First-principles data

Q: What does r2SCAN give for the (001) face of Zr-Pd-Sn compound ZrPdSn (No. 62) (11.8 Å film)?
A: The electronic DOS in a window of about ±0.2 eV centered on the Fermi energy is 0.718 states/eV per atom.

Task: estimate the RS-DDH result for Co at the Be position (CoBe) in zinc-blende beryllium telluride (1 in 16).
Answer: calculated largest energy gap near the Fermi level 2.069 eV, calculated E$_{LUMO}$ − E$_{HOMO}$ 2.069 eV, net μ$_{spin}$ per cell 3 μB and highest spin moment of any atom 2.467 μB
As measured, undoped BeTe (zinc blende, F-43m) has a band gap of 2.8 eV (300 K, indirect, optical reflection).

Q: What does r2SCAN+rVV10+SOC give for the (0001) surface of Ir3Al4 (R-3m) (20.2 Å film)?
A: The electronic DOS in a window of about ±0.2 eV centered on the Fermi energy is 0.406 states/eV per atom.

Q: What does HISS give for neutral vanadium on the Te site (next to 3 Mn) in a sheet of VMn$_{3}$Te$_{8}$ (vanadium manganese telluride) (36-atom cell) (remark: doubtful: this k-mesh is coarse for a metal)?
A: The electron work function is 5.4 eV.

Task: estimate the vdW-DF result for the Y-Hf-Ir compound YHfIr$_{2}$ (No. 123).
Answer: electronic DOS in a window of about ±0.4 eV centered on the Fermi energy 0.649 states/eV per atom

Task: estimate the r2SCAN result for the (10-10) surface of La3NiSn (P63/mmc) (6.4 Å film).
Answer: average distance from each atom to its closest neighbor 2.915 angstrom, film thickness measured between the outermost atomic centers 4.706 angstrom and min. internuclear distance 2.760 angstrom

Q: What does r2SCAN give for the W-Co compound WCo$_{3}$ (No. 59)?
A: The cell volume per atom is 11 Å^3/atom.
In the lab, WCo3 (P63/mmc) shows a volume of 11.69 Å³/atom (diffraction).

Task: estimate the r2SCAN result for Hg at the In position (HgIn) in Ti-Mn-In compound Ti$_{2}$MnIn (No. 123) (1 in 8).
Answer: cell parameter a 3.069 angstrom, c 6.753 angstrom, average distance from the dopant site to its 12 nearest neighbors 2.978 angstrom and relative change in volume per atom -0.158 %

Q: What does MACE-MPA-0 (machine-learned potential) give for the Ti-Ni compound Ti$_{5}$Ni$_{3}$ (No. 229)?
A: The longitudinal sound velocity v$_{l}$ (polycrystalline) is 5.514 km/s, the isotropic aggregate V$_{S}$ is 2.507 km/s and the Debye temperature from elastic constants is 347.7 K.

Q: What does optPBE-vdW give for a (100)-oriented Cs$_{2}$VOF$_{5}$ surface (No. 107) (12.4 Å film) (remark: doubtful: it includes the strain energy of another functional's geometry)?
A: The E$_{surf}$ is 0.2 J/m2.

Task: estimate the r2SCAN result for ZnCd3SSe2Te (Amm2).
Answer: cell volume per atom 28 Å^3/atom

Q: What does HSE06 give for the Ti-Co-Al compound TiCo$_{2}$Al$_{3}$ (No. 123) (remark: doubtful: it includes the strain energy of another functional's geometry)?
A: The E$_{f}$ is -0.4 eV per atom.